chalcopyrite MgSnP<sub>2</sub>
functional: DD-RSH-CAM with spin-orbit coupling
theoretical DD-RSH-CAM E<sub>g</sub>(min. direct) − E<sub>g</sub>(fundamental): 0.00 eV

Sc<sub>5</sub>Ga<sub>3</sub>O<sub>12</sub> [Ia-3d]
functional: HSE06
theoretical band gap: 5.31 eV

K<sub>2</sub>SnAs<sub>2</sub>O<sub>6</sub> [R-3m]
functional: HSE06, of the electrons alone, at long wavelengths
optical birefringence: 0.230
refractive index n: 1.791

chalcopyrite zinc tin phosphide
functional: HSE06
theoretical band gap: 1.74 eV
lab value: band gap 1.45 eV (chalcopyrite, 300 K, direct, undoped)

Li<sub>2</sub>CaC<sub>6</sub>P [R3m]
functional: r2SCAN+rVV10
average volume per atom: 12.1 Å³/atom

NaWB3O8 [P1]
functional: at 0 K, r2SCAN
max. clamped EO coefficient r<sub>ij</sub>: 10.60 pm/V
highest clamped EO figure of merit n³r: 49.2 pm/V
n³r^S/ε in the optimum orientation (ε ∥ applied field): 9.14 pm/V

CdGa<sub>2</sub>Ge<sub>2</sub>Te<sub>2</sub>Br<sub>2</sub> [R-3m]
functional: r2SCAN+D4
theoretical Kane energy at the minimum direct band gap: 1.46 eV
theoretical absorption onset offset E<sub>onset</sub> − E<sub>g</sub>: 0.23 eV

CaAl<sub>2</sub>B<sub>6</sub> [Pbam]
functional: r2SCAN
formation energy per atom: -0.25 eV atom⁻¹

TiCu4Sn [F-43m]
functional: r2SCAN+rVV10
average volume per atom: 13.8 Å³/atom

Ca2ZnN2 [I4/mmm]
functional: r2SCAN with independent particles and HSE06's gap, at long wavelengths
zero-frequency birefringence at the independent-particle level: 0.486
long-wavelength refractive index (IPA): 2.37

2H-SiC [P63mc]
functional: r2SCAN+rVV10
average volume per atom: 10.3 Å³/atom
lab value: volume 10.34 Å³/atom (diffraction)

Li2SrMg2Si2 [R-3m]
functional: r2SCAN
theoretical band gap: 0.00 eV

Rb<sub>2</sub>LiAlF<sub>6</sub> [Fm-3m]
functional: r2SCAN
remark: without LO-TO splitting
maximum zone-center phonon frequency (no LO-TO splitting): 543 cm^-1

K2PtCl4 [P4/mmm]
functional: r2SCAN
total (electronic + ionic) dielectric constant: 4.9

TaMo<sub>2</sub>C [I4/mmm]
functional: r2SCAN, from the Fermi surface
mean plasma energy ħω_p: 6.71 eV

Ba<sub>2</sub>B<sub>6</sub>O<sub>9</sub>(OH)<sub>4</sub> [P2<sub>1</sub>]
functional: r2SCAN
formation energy per atom: -2.44 eV atom⁻¹

DyTl<sub>2</sub>In [P4/mmm]
functional: PBEsol
direction-averaged CLTE (PBEsol, full QHA, T = 300 K): 22.4 ×10⁻⁶ K⁻¹
PBEsol percentage of the other modes' thermal expansion cancelled at 300 K by phonons that stiffen on expansion: 0.0 %
mismatch of mean α<sub>L</sub>(300 K) with 21 × 10⁻⁶ K⁻¹ (DFT-PBEsol): 1.5 ×10⁻⁶ K⁻¹

Ti<sub>3</sub>O<sub>4</sub> [I4/mmm], compare: mixture
functional: RPBE against the same mixture
energy above the competing-phase mixture (RPBE): 39 meV atom⁻¹

IrBeAl [Cmcm]
functional: a learned potential, on a structure that the potential relaxed and DFT didn't
volume after relaxation with a machine-learning interatomic potential instead of DFT: 12.89 Å³/atom
ΔE<sub>f</sub> with both energy and relaxation from an ML potential instead of DFT: -0.594 eV atom⁻¹
machine-learned force field energy above the hull of competing phases (MLFF-optimised geometry, not optimised by DFT): 202 meV atom⁻¹

Al<sub>4</sub>SiC<sub>4</sub> [P6<sub>3</sub>mc]
functional: r2SCAN
net spin moment: 0.00 μ_B/atom

SrAuTeF [P4/nmm]
functional: r2SCAN+rVV10
formation energy per atom: -2.04 eV atom⁻¹

O3PbPt [Pnma]
functional: r2SCAN
formation energy per atom: -0.88 eV atom⁻¹

RhSbAs [P2<sub>1</sub>/c]
functional: evGW0
theoretical band gap: 0.84 eV
lab value: band gap 0.4 eV (ceramic, 300 to 500 K, thermal gap, approximate, resistivity vs temperature)

CuZn<sub>4</sub>PS<sub>3</sub> [P3m1]
functional: r2SCAN
formation energy per atom: -0.69 eV atom⁻¹